Calculated properties

## Hf2TiN3 in P-3m1, -3% (0001) biaxial strain
DFT-PBEsol results
volume: 10 Å³/atom

## Lu2O3 in R-3c
DFT-r2SCAN results
volume: 14 Å³/atom
experimental value: Lu2O3 (I213): volume = 13.94 Å³/atom (diffraction)

## H4MnO2Cl2 in C2/m
PET-OMat-S (machine-learned potential) results
remark: doubtful: it relaxed to a cell whose proportions differ from the given one's by over 8%
volume: 15 Å³/atom
experimental value: volume = 13.22 Å³/atom (diffraction)

## Ta2VCN2 in Amm2
rev-vdW-DF2 results
volume: 11 Å³/atom

## TaCuAl2 in I-4m2
MACE-MPA-0 (machine-learned potential) results
volume: 15 Å³/atom

## Cs2AgYBr6 in P4/mmm, P4/mmm ordering, 67% unlike pairs
DFT-r2SCAN results
volume: 36 Å³/atom

## Cu4Mn in R-3m, pressure: 4.5 GPa
DFT-PBE results
volume: 12 Å³/atom

## NiPt in P3m1
MEAM (force field) results
volume: 13 Å³/atom

## rock-salt silver(I) chloride in Fm-3m
DFT-r2SCAN results
volume: 21 Å³/atom
experimental value: volume = 21.33 Å³/atom (diffraction)

## PbSnH4 in P4/nmm
r2SCAN+rVV10 results
volume: 13 Å³/atom

## MgHg3Zn2S6 in P3m1, -2.25% uniaxial strain along [0001]
DFT-PBE results
volume: 24 Å³/atom

## GeSiN2O in Cm, +3% uniaxial strain along [010]
DFT-PBE results
volume: 13 Å³/atom

## HfN (hafnium mononitride) in P63/mmc
DFT-PBE results
volume: 12 Å³/atom
experimental value: HfN (Fm-3m): volume = 11.53 Å³/atom (diffraction)

## c-boron phosphide, -1.5% (001) biaxial strain
DFT (LDA) results
volume: 11 Å³/atom
experimental value: unstrained BP (F-43m): volume = 11.77 Å³/atom (diffraction)

## Hf2N2O in C2/c
MACE-MPA-0 (machine-learned potential) results
volume: 13 Å³/atom

## SmPtGa3 in I-4m2
MACE-MPA-0 (machine-learned potential) results
volume: 19 Å³/atom